Simulation summary

r2SCAN+rVV10 predicts that monoclinic Co1 Sb1 Se1 (space group P2/m) has a largest local moment of 0.28 μB, a saturation magnetization of 0.04 T, a magnitude of the spin polarisation P at the Fermi energy of 12 % and a lowest energy among non-FM spin configurations, referenced to FM of 4 meV per magnetic atom.

r2SCAN+U predicts that triclinic Ir8 La16 Ni7 O48 Pb1 (space group P-1) (remark: the magnetic order is undecided) has a largest local moment of 1.68 μB, a saturation magnetization of 0.05 T, a magnitude of the spin polarisation P at the Fermi energy of 96 % and a lowest energy among non-FM spin configurations, referenced to FM of -4 meV per magnetic atom.

r²SCAN gives triclinic Bi1 O4 Ru1 (space group P-1) a largest local moment of 1.23 μB, a saturation magnetization of 0.00 T and a lowest energy among non-FM spin configurations, referenced to FM of -169.5 meV per magnetic atom.

r²SCAN gives orthorhombic Fe1 Si11 Y20 (space group Amm2) a largest local moment of 2.69 μB, a saturation magnetization of 0.00 T, a magnitude of the spin polarisation P at the Fermi energy of 0.00 % and a lowest energy among non-FM spin configurations, referenced to FM of -5 meV per magnetic atom.

r²SCAN gives monoclinic Ir1 K3 O4 (space group P2/c) a largest local moment of 0.77 μB, a saturation magnetization of 0.00 T and a lowest energy among non-FM spin configurations, referenced to FM of -4 meV per magnetic atom.

r²SCAN gives Lu7Y8WO20(O2)6 (space group P1) (remark: the magnetic order is undecided) a largest local moment of 0.53 μB, a saturation magnetization of 0.02 T and a lowest energy among non-FM spin configurations, referenced to FM of -1 meV per magnetic atom.

r²SCAN predicts that quadruple perovskite YCu₃Fe₄O₁₂ (space group Im-3) has a largest local moment of 3.35 μB, a saturation magnetization of 0.85 T, a magnitude of the spin polarisation P at the Fermi energy of 82 % and a lowest energy among non-FM spin configurations, referenced to FM of 16 meV per magnetic atom.

r²SCAN gives triclinic Bi12 In3 Ni1 O28 (space group P1) (remark: the magnetic order is undecided) a largest local moment of 0.87 μB, a saturation magnetization of 0.02 T and a lowest energy among non-FM spin configurations, referenced to FM of -1 meV per magnetic atom.

r²SCAN predicts that tetragonal Cu1 Mg31 O32 (space group P4/mmm) (remark: the magnetic order is undecided) has a largest local moment of 0.69 μB, a saturation magnetization of 0.02 T and a lowest energy among non-FM spin configurations, referenced to FM of 0.0 meV per magnetic atom.

r²SCAN gives tetragonal Pd15 Sb1 (space group P4/mmm) (remark: the magnetic order is undecided) a largest local moment of 0.28 μB, a saturation magnetization of 0.13 T, a magnitude of the spin polarisation P at the Fermi energy of 43 % and a lowest energy among non-FM spin configurations, referenced to FM of 1 meV per magnetic atom.

HSEsol predicts that Hf15VO32 (space group Cm) (remark: the magnetic order is undecided) has a largest local moment of 0.82 μB and a saturation magnetization of 0.03 T.

r2SCAN+U gives orthorhombic Ba1 Er2 Ni1 O5 (space group Immm) (remark: 4f moments left out) a largest local moment of 1.60 μB, a saturation magnetization of 0.00 T and a lowest energy among non-FM spin configurations, referenced to FM of -60 meV per magnetic atom. In the lab, Ba1 Er2 Ni1 O5 (Immm) shows an ordered moment of 7.9 μB (for Er, 4 K, neutron powder diffraction).

r²SCAN predicts that monoclinic Ca1 Cr1 O6 Si2 (space group C2/c) has a largest local moment of 3.12 μB, a saturation magnetization of 0.00 T and a lowest energy among non-FM spin configurations, referenced to FM of -28 meV per magnetic atom.

r²SCAN gives cubic Be1 Fe2 V1 (space group Fm-3m) a largest local moment of 0.87 μB, a saturation magnetization of 0.28 T and a magnitude of the spin polarisation P at the Fermi energy of 94 %.

OFR2 predicts that rhombohedral Hf4 N3 (space group R3m) (remark: the magnetic order is undecided) has a largest local moment of 0.09 μB, a saturation magnetization of 0.08 T and a magnitude of the spin polarisation P at the Fermi energy of 46 %.

r2SCAN+rVV10 gives PtGa15Se40 (space group P1) (remark: the magnetic order is undecided) a largest local moment of 0.34 μB, a saturation magnetization of 0.01 T and a lowest energy among non-FM spin configurations, referenced to FM of 0.0 meV per magnetic atom.

r2SCAN+U predicts that monoclinic Ca5 O6 V1 (space group C2/m) has a largest local moment of 2.30 μB, a saturation magnetization of 0.00 T and a lowest energy among non-FM spin configurations, referenced to FM of -6 meV per magnetic atom.

r²SCAN predicts that hexagonal Co6 P4 Ti1 (space group P-6m2) has a largest local moment of 0.72 μB, a saturation magnetization of 0.38 T, a magnitude of the spin polarisation P at the Fermi energy of 62 % and a lowest energy among non-FM spin configurations, referenced to FM of 14 meV per magnetic atom.

r2SCANh predicts that monoclinic Ca2 O6 Ti1 W1 (space group P2₁/c) has a largest local moment of 0.69 μB and a saturation magnetization of 0.00 T.

r2SCAN+rVV10 predicts that orthorhombic La1 O3 (space group Cmcm) has a largest local moment of 0.33 μB, a saturation magnetization of 0.00 T and a lowest energy among non-FM spin configurations, referenced to FM of -1 meV per magnetic atom.

r²SCAN predicts that Cs3Cu2Br6 (space group I4/mmm) has a largest local moment of 0.17 μB, a saturation magnetization of 0.00 T, a magnitude of the spin polarisation P at the Fermi energy of 0.00 % and a lowest energy among non-FM spin configurations, referenced to FM of -5 meV per magnetic atom.

r²SCAN predicts that Sc3S2 (space group R-3m) has a largest local moment of 0.24 μB, a saturation magnetization of 0.10 T, a magnitude of the spin polarisation P at the Fermi energy of 37 % and a lowest energy among non-FM spin configurations, referenced to FM of 6 meV per magnetic atom.

r²SCAN gives D019 Fe3Ga (space group P63/mmc) a largest local moment of 2.61 μB, a saturation magnetization of 1.77 T, a magnitude of the spin polarisation P at the Fermi energy of 22 % and a lowest energy among non-FM spin configurations, referenced to FM of 61 meV per magnetic atom. As measured, Fe3Ga (Fm-3m) has an ordered moment of 1.5 μB (for Fe, 298 K, site A).

r²SCAN gives triclinic F48 Mn1 Pb7 Rb24 (space group P-1) a largest local moment of 2.44 μB, a saturation magnetization of 0.00 T and a lowest energy among non-FM spin configurations, referenced to FM of -9 meV per magnetic atom.

r2SCAN+U predicts that monoclinic Ba7 O48 W16 Yb1 (space group Cm) has a largest local moment of 0.29 μB, a saturation magnetization of 0.00 T and a lowest energy among non-FM spin configurations, referenced to FM of 13 meV per magnetic atom.

HSE06 gives tetragonal Ba24 Mn7 O40 Si1 (space group I-4m2) (remark: the magnetic order is undecided) a largest local moment of 2.31 μB, a saturation magnetization of 0.03 T and a lowest energy among non-FM spin configurations, referenced to FM of -3 meV per magnetic atom.

r2SCAN+U+rVV10 gives tetragonal nickel(II) niobate (NiNb₂O₆) (space group P4₂/mnm) a largest local moment of 1.70 μB, a saturation magnetization of 0.00 T and a lowest energy among non-FM spin configurations, referenced to FM of -5 meV per magnetic atom.

PBE0 predicts that trigonal La1 Mg8 O32 P8 Sr3 (space group P3) (remark: the magnetic order is undecided) has a largest local moment of 0.08 μB and a saturation magnetization of 0.02 T.

r2SCAN+rVV10 predicts that triclinic As7 Co1 In24 Te24 (space group P1) (remark: the magnetic order is undecided) has a largest local moment of 1.89 μB, a saturation magnetization of 0.01 T and a lowest energy among non-FM spin configurations, referenced to FM of 0.0 meV per magnetic atom.

r²SCAN predicts that orthorhombic Fe48 Sc1 Sn15 (space group Fmm2) has a largest local moment of 2.80 μB, a saturation magnetization of 1.63 T, a magnitude of the spin polarisation P at the Fermi energy of 25 % and a lowest energy among non-FM spin configurations, referenced to FM of 33 meV per magnetic atom.

HSE06 predicts that triclinic Ag16 Ge7 Mn1 O24 (space group P1) (remark: the magnetic order is undecided) has a largest local moment of 2.37 μB and a saturation magnetization of 0.05 T.

r²SCAN gives tetragonal Ta8 Ti1 (space group I4/mmm) (remark: the magnetic order is undecided) a largest local moment of 0.55 μB, a saturation magnetization of 0.00 T, a magnitude of the spin polarisation P at the Fermi energy of 0.00 % and a lowest energy among non-FM spin configurations, referenced to FM of -7 meV per magnetic atom.